First-principles data

## CrIrF6 (space group R-3, rhombohedral)
r2SCAN+U results
bulk modulus K: 55 GPa

## Sc6MgB8N3 (space group P-3m1, trigonal), spin-orbit: if heavy
DFT (r2SCAN) results
minimum over directions of the phonon-limited resistivity ρ at 300 K (r2SCAN, with SOC correction if any): 12.58 μΩ·cm
r2SCAN electrical resistivity anisotropy ratio (max/min, including any SOC correction): 6.19
Ziman resistivity ρ_e-ph at T = 77 K (r²SCAN plus SOC correction, if any): 0.49 μΩ·cm
phonon-limited temperature coefficient of resistivity α (300 K): 0.551 % per K
electron Drude lifetime τ_D at T = 300 K from r2SCAN, with spin–orbit correction if any: 23.2 fs
r²SCAN intraband plasma frequency with spin-orbit coupling correction, if any: 3.48 eV

## Ba3Au4Al4 (space group Immm, orthorhombic), spin-orbit: if heavy
Eliashberg theory (on r2SCAN's linear response, with PBEsol's spin-orbit correction) results
superconducting critical temperature T_c from the isotropic Eliashberg equations: 1.7 K
anisotropic Migdal–Eliashberg critical temperature T_c (r²SCAN, SOC-corrected where applicable): 1.9 K
electron-phonon coupling parameter λ_el-ph: 0.66
logarithmic moment ω_log of the Eliashberg spectral function at the r2SCAN level, after any spin-orbit correction: 8.0 meV
γ (r2SCAN, with SOC correction if any): 25.08 mJ/(mol K²)
defect-free London length λ_L calculated with r2SCAN, including the spin-orbit correction if any: 82 nm

## Ta3B2 (space group P4/mbm, tetragonal)
DFT (r2SCAN) results
bulk modulus K: 273 GPa

## MnSb2S4 (space group R-3m, rhombohedral)
r2SCAN+rVV10 results
total magnetic moment per atom: 0.0 μB per atom

## CuZn2 (space group P-3m1, trigonal)
r2SCAN+rVV10 results
mass density: 8.46 g/cm3
ΔE vs. competing phases: 59 meV per atom
atomization energy per atom: 2.56 eV atom⁻¹
density of states at the Fermi energy: 0.19 per eV per atom
expt.: CuZn2 (danbaite, cubic): density 7.36 g/cm³ (calculated from cell, X-ray)

## ZnBeSi2N4 (space group I-4, tetragonal), temperature: 300, grain: 20
DFT (r2SCAN) results
r2SCAN BTE lattice thermal conductivity along c at 300 K: 61.55 W/(m·K)

## (11-20)-oriented DySc2Ta3N6 surface (space group P63/mcm, hexagonal)
DFT (r2SCAN) results
work function φ: 3.2 eV

## PdGe2O6 (space group P42/mnm, tetragonal)
DFT (r2SCAN) results
total magnetic moment per atom: 0.0 μB per atom

## NbNiB (space group Pnma, orthorhombic)
DFT (r2SCAN) results
mean atomic volume: 11 Å3/atom
expt.: NbNiB (Cmcm): volume 11.41 Å³/atom (diffraction)

## ferrous oxide (space group Ama2, orthorhombic)
r2SCAN+U results
total magnetic moment per atom: 0.0 μB per atom

## Bi2Ti2O7 (space group I-42d)
HSE06, on the structure from r2SCAN+rVV10 results
high-frequency dielectric constant (HSE06): 6.19

## Na7BiMg2HgTeO12 (space group C2, monoclinic)
DFT (r2SCAN) results
E_f: -1.7 eV atom⁻¹

## GeNb2O6 (space group Cc, monoclinic)
r2SCANh results
total magnetic moment per atom: 0.0 μB per atom

## half-Heusler TaIrSn
hybrid DFT (HSE06) results
theoretical E_g^dir: 2.34 eV
mass density: 13.86 g/cm3
ΔE vs. competing phases: -194 meV per atom
expt.: smallest direct gap 2.4 eV (powder, diffuse reflectance)

## TmTh2Pt2AgSn3 (space group P3m1, trigonal)
HSEsol results
remark: 4f levels left out
theoretical E_gap: 0.6 eV

## TlBaLaSc2Se2S4 (space group Cc)
DFT (r2SCAN) results
E_f: -2.0 eV atom⁻¹

## indium monoselenide (space group Pbca, orthorhombic)
r2SCAN+rVV10 results
total magnetic moment per atom: 0.0 μB per atom

## delta′-LiAl3 (space group Pm-3m), spin-orbit: if heavy
anisotropic Eliashberg theory in r2SCAN results
anisotropic Migdal–Eliashberg critical temperature T_c (r²SCAN, SOC-corrected where applicable): 0.3 K

## calcite-type vanadium borate (space group R-3c, rhombohedral)
r2SCAN+U+rVV10 results
total magnetic moment per atom: 0.4 μB per atom
expt.: net moment 0.362 μB/atom (from static magnetisation)

## Ca2LaY5Te8 (space group P4/mmm, tetragonal)
r2SCAN+rVV10, from the optical spectrum results
Drude plasma energy ħω_p: 4.67 eV

## Rb7Th2PSe10 (space group Cm, monoclinic)
r2SCAN+rVV10 results
E_f: -1.5 eV atom⁻¹

## TaWC2 (space group P-6m2, hexagonal)
DFT (r2SCAN) results
E_f: -0.2 eV atom⁻¹

## (211)-oriented CsRbTlAsTe3 surface (space group P213, cubic)
r2SCAN+rVV10 results
remark: may be polar
surface energy γ: 0.3 J/m²